C16H12N2O8PtS4 (P-1): theory against experiment

Volume: calculated: r2SCAN+rVV10 11 Å³/atom; rVV10 11.22 Å³/atom; r2SCAN+D3(BJ) 11.13 Å³/atom | experiment: 11.49 Å³/atom (173 K, diffraction)